ScTiVIr2 (space group I-4m2) by PBEsol (remark: doubtful: it relaxed to a cell whose proportions differ from the given one's by over 8%) → volume 17.4 Å³ per atom
In5P2As3 (1 0 0) (space group I-4m2), 4.2 Å thick film by HISS → theoretical smallest direct gap 2.521 eV; vs observed: In5P2As3 (alloy, F-43m): band gap 0.79 eV (film, 77 K, photoluminescence)
LiCO2 (space group P21/c), B substituting for C, 1 in 8 by PBEsol → lattice constant a 3.582 Å, lattice constant b 5.056 Å, lattice constant c 9.516 Å, mean distance from the doped site to its 2 nearest neighbours 1.296 Å, change in volume per atom -3.729 %
Pd3Zn2Al2 (10-11) (space group R-3m), 10.8 Å thick film by LDA → density of states within about 0.2 eV of the Fermi level 0.341 states/eV per atom